First-principles data

Q: What does r²SCAN give for lutetium hafnate (P-1, triclinic) (spin-restricted)?
A: The E_f is -3.82 eV atom⁻¹.

Task: estimate the r2SCAN+rVV10 result for silver bismuth telluride (P6_3mc, hexagonal).
Answer: density 8.13 g/cm^3, energy relative to the most stable decomposition products 19 meV per atom and cohesive energy of the solid 2.86 eV atom⁻¹
Experiment gives AgBiTe2 (room-temperature phase, hexagonal) a density of 8.3 g/cm³ (298 K, not thermodynamically stable, X-ray).

Task: estimate the r2SCAN+rVV10 result for spinel dilithium tetrachlorozincate.
Answer: magnetic moment 0.00 Bohr magnetons per atom

Q: What does r2SCAN+rVV10 give for TlLaTe2 (R-3m)?
A: The magnetic moment is 0.00 Bohr magnetons per atom.

Task: estimate the PBEsol+DMFT at 600 K result for normal spinel ZFO.
Answer: magnetic-ion share of the DOS at whichever edge of that gap has the smaller share 43 %

Task: estimate the r²SCAN result for C14 GdRe2.
Answer: magnetic moment 2.32 Bohr magnetons per atom

Q: What does HSE06 give for Ag2BaSiTe4 (I-42m, tetragonal)?
A: The computed E_gap is 0.79 eV.

Task: estimate the r²SCAN result for Li3Fe5O12 (R3, rhombohedral) (remark: the magnetic order is undecided).
Answer: magnetic moment 0.00 Bohr magnetons per atom

Q: What does r²SCAN give for CsLuF4 (Cmme)?
A: The cell volume per atom is 17.1 A^3/atom.

Task: estimate the r²SCAN result for SrCu (P6/mmm, hexagonal).
Answer: density 3.86 g/cm^3, cohesive energy of the solid 2.89 eV atom⁻¹ and density of states at the Fermi energy 0.543 per eV per atom

Task: estimate the r²SCAN result for half-Heusler MnPdSb (F-43m).
Answer: largest local moment 4.18 μB, saturation magnetic polarisation J_s 0.82 T, magnitude of the spin polarization at the Fermi level 37 % and energy change from FM to the most stable non-FM ordering 110 meV per magnetic atom
In experiments on MnPdSb (F-43m), the ordered moment is 3.95 μB (for Mn, XMCD sum rules) and the saturation moment per atom is 1.32 μB (C1b).

Task: estimate the PBEsol+DMFT at 600 K with a fixed double counting result for Fe6AuGa (R-3m, rhombohedral) (double counting: fixed, kelvin: 600).
Answer: DMFT magnetic-ion character of the band-edge states (lesser of the two edge values, 0 if there is no gap or a broad band defines it) 0.0 % and average long-lived magnetic moment of the Fe atoms from DMFT 2.1 μB

Task: estimate the r²SCAN result for Sc2TiFeIr4B2 (P4/mbm).
Answer: E_f -0.91 eV atom⁻¹

Task: estimate the PBE result for chromium sulfide chloride (P1, triclinic).
Answer: magnetic moment 1.00 Bohr magnetons per atom

Task: estimate the r²SCAN result for InGaSiS4 (I-4).
Answer: density 3.14 g/cm^3, energy relative to the most stable decomposition products 48 meV per atom and cohesive energy of the solid 3.80 eV atom⁻¹

Q: What does PBEsol+DMFT at 600 K give for AlCrO3 (R-3, rhombohedral) (double counting: following, kelvin: 600)?
A: The DMFT magnetic-ion character of the band-edge states (lesser of the two edge values, 0 if there is no gap or a broad band defines it) is 74 %.

Task: estimate the PBE result for MnVF4 (Cmmm, orthorhombic).
Answer: cell volume per atom 13.1 A^3/atom

Task: estimate the PBE result for TiNbBe2 (Fm-3m, cubic).
Answer: magnetic moment 0.00 Bohr magnetons per atom

Q: What does r²SCAN give for HfOsP (Pnma, orthorhombic)?
A: The cell volume per atom is 15.1 A^3/atom.

Task: estimate the PBE result for inverse spinel nickel aluminum oxide (Imma, orthorhombic).
Answer: density 4.39 g/cm^3, energy relative to the most stable decomposition products 66 meV per atom and cohesive energy of the solid 5.74 eV atom⁻¹
In the lab, NiAl2O4 (Fd-3m) shows a density of 4.45 g/cm³ (293 K).

Task: estimate the r2SCAN+U+rVV10 result for VOI2 (Imm2, orthorhombic).
Answer: density 5.22 g/cm^3

Q: What does HSEsol give for RbSn2Cl5 (I4/mcm, tetragonal)?
A: The E_f is -1.35 eV atom⁻¹.

Task: estimate the r2SCAN+rVV10 result for K3BiBr6 (R3, rhombohedral).
Answer: E_f -1.52 eV atom⁻¹

Q: What does r²SCAN give for LiSr2AlSi2 (Ibam, orthorhombic)?
A: The density is 3.08 g/cm^3, the cohesive energy of the solid is 3.51 eV atom⁻¹ and the density of states at the Fermi energy is 0.044 per eV per atom.

Q: What does r²SCAN give for Cr3FeP4 (P2_1, monoclinic)?
A: The cell volume per atom is 13.1 A^3/atom.

Task: estimate the r²SCAN result for TiP-type HfAs.
Answer: E_f -1.15 eV atom⁻¹

Task: estimate the evGW0 result for CaP2N4 (I-4, tetragonal).
Answer: computed E_gap 7.11 eV

Task: estimate the DD-r2SCANH with spin-orbit coupling result for RbAuSe (Cmcm).
Answer: computed E_gap 3.29 eV

Task: estimate the r²SCAN result for CsTa(PO4)2 (P-3).
Answer: density 4.16 g/cm^3, energy relative to the most stable decomposition products -26 meV per atom and cohesive energy of the solid 5.87 eV atom⁻¹

Task: estimate the r2SCAN+U result for FeSb2O3F2 (Cmcm, orthorhombic).
Answer: cell volume per atom 17.0 A^3/atom

Q: What does r2SCAN+U+rVV10 give for TlVHBr2 (Amm2, orthorhombic)?
A: The E_f is -0.66 eV atom⁻¹.

Task: estimate the r²SCAN result for BaGdMo2N5 (P4/mmm, tetragonal) (remark: the magnetic order is undecided).
Answer: largest local moment 6.90 μB, saturation magnetic polarisation J_s 0.62 T, magnitude of the spin polarization at the Fermi level 13 % and energy change from FM to the most stable non-FM ordering 3 meV per magnetic atom